Y2InSn3 (Cmmm) / optB86b-vdW / theoretical band gap 0.00 eV
Cu3AsSe2S2 (Pmn21) / HSE / theoretical band gap 0.60 eV
Ga2SnTe (I-42d) / HSE / theoretical band gap 0.58 eV
SnIn₂Se (I4̄2d, no. 122) / r2SCAN+rVV10 / theoretical band gap 0.00 eV
Ga₂GeTe (I4̄2d, no. 122) / G0W0 with spin-orbit coupling / theoretical band gap 1.01 eV
Zn₃CdO₄ (P4̄3m, no. 215) / HSE / theoretical band gap 1.91 eV [experiment: Zn3CdO4 (alloy, P63mc): band gap 2.46 eV (film, near-band-edge luminescence)]
CoFe₅Ge₆ (P2/m, no. 10) / r²SCAN / theoretical band gap 0.00 eV
Hg₂CsI₅ (P2₁/m, no. 11) / G0W0 with spin-orbit coupling / theoretical band gap 2.80 eV